Task: estimate the GGA-PBEsol result for SnMg₂Te₃ (#71).
Answer: lowest optical phonon frequency at Γ (imaginary shown as negative) 54.84 1/cm

Q: What does PW91 give for Ni4FePt3 (I4/mmm) (remark: doubtful)?
A: The near-E_F spin polarization is -55.91 %.

Task: estimate the MACE-MPA-0 (machine-learned potential) result for Ca₂Rb₂AsSb (#99).
Answer: shear modulus (VRH average) 10.96 GPa, VRH-averaged elastic modulus E 28.25 GPa, elastic stiffness c11 43.46 GPa, elastic stiffness c12 7.98 GPa, elastic stiffness c13 16.34 GPa and elastic stiffness c33 32.30 GPa

Q: What does r2SCAN meta-GGA give for rock-salt SrO (Fm-3m) (at 5 GPa)?
A: The lattice parameter a is 5.088 angstrom, the mass per unit volume is 5.227 g/cm³, the average nearest-neighbor distance is 2.544 angstrom, the minimum distance from O to its nearest neighbors is 2.544 angstrom, the distance from oxygen to the furthest atom in its first coordination sphere is 2.544 angstrom and the dilatation ΔV/V is -4.676 %.
Measurements on SrO (Fm-3m) at ambient pressure find a = 4.931 Å (diffraction) and a density of 4.9 g/cm³.

Q: What does mBJ give for SnHfPb₂O₆ (#123)?
A: The calculated band gap E_g is 3.68 eV.

Task: estimate the DFT-LDA result for Ga₂Co₃Rh₂Fe₃ (#99).
Answer: total magnetic moment per atom 1.35 μB per atom

Q: What does HSE06 hybrid DFT give for a two-dimensional structure of TiHf₂S₃Se₃ (in-plane ε_xx = ε_yy = +3%)?
A: The calculated band gap E_g is 1.48 eV.

Q: What does GGA-PBE give for WTaN₂ (#25) (biaxially strained by +1.5% in the (100) plane)?
A: The distance from tungsten to the furthest atom in its first coordination sphere is 2.230 angstrom and the lattice strain Δd/d_0 of the (100) planes is -0.797 %.

Q: What does GGA-PBE give for a two-dimensional structure of PtSnS₂Se₂ (remark: doubtful)?
A: The ionization potential (IP) is 5.93 eV.

Q: What does DFT-LDA give for 2H-AlP (biaxially strained by -2.4% in the (11-20) plane)?
A: The conduction-band effective mass is 0.32 mₑ.

Q: What does GGA-PBEsol give for A15 V₃Si (biaxially strained by +3% in the (001) plane, cell otherwise fixed)?
A: The electronic DOS in a window of about ±0.2 eV centered on the Fermi energy is 1.409 states/eV per atom and the mean in-plane normal stress in the tension-positive convention is 11.88 GPa.

Q: What does GGA-PBE give for Cd6Te5Se (P31m) (+0.8% biaxial strain in the (0001) plane)?
A: The calculated band gap E_g is 0.53 eV.

Task: estimate the PET-MAD-S 1.6+D3(BJ) (machine-learned potential) result for WMo3Se8 (P-6m2) (+3% shear strain between [0001] and [11-20]).
Answer: energy relative to the unstrained structure 0.630 meV/atom and τ 0.346 GPa

Task: estimate the r2SCAN meta-GGA result for Ga₂Sc₂YN₅ (#44).
Answer: average volume per atom 11.4 Å3/atom

Task: estimate the GGA-PBEsol result for NiPt₂PdSi₄ (#6).
Answer: average volume per atom 14.1 Å3/atom

Q: What does revPBE give for WC (#186)?
A: The electronic DOS in a window of about ±0.4 eV centered on the Fermi energy is 0.525 states/eV per atom.

Task: estimate the DFT-LDA result for CuLiCl₂ (#166) (under 6 GPa pressure).
Answer: calculated band gap E_g 2.24 eV

Task: estimate the GGA-PBE result for Al₂CS (#160) (biaxially strained by -3.6% in the (0001) plane) (remark: doubtful).
Answer: directional harmonic mean hole mass ⟨1/m_h*⟩⁻¹ 0.516 mₑ

Q: What does r2SCAN meta-GGA give for NbTi5C2N2 (C2) (+2% biaxial strain in the (001) plane)?
A: The average volume per atom is 12.1 Å3/atom.

Task: estimate the DFT-LDA result for NiSb2O4 (P42/mbc) (remark: not the ground state).
Answer: maximum local spin moment 1.512 μB

Task: estimate the PET-OMat-S (machine-learned potential) result for HfTi₂CrN₄ (#10) (biaxially strained by -0.8% in the (001) plane).
Answer: energy relative to the unstrained structure 1.654 meV/atom and mean in-plane normal stress in the tension-positive convention -3.344 GPa

Q: What does PET-OMAD-S+D3(BJ) (machine-learned potential) give for SiC₇ (#215)?
A: The average volume per atom is 6.7 Å3/atom.

Q: What does GGA-PBE give for Nb₂S₃Se (#156) (remark: doubtful: it includes the strain energy of another functional's geometry)?
A: The formation energy from the elements is -1.02 eV atom⁻¹.

Task: estimate the r2SCAN meta-GGA result for ZnMg₃O₄ (#221) ([001]–[110] shear strain: +1.5%) (remark: without LO-TO splitting).
Answer: maximum zone-center phonon frequency (no LO-TO splitting) 533 1/cm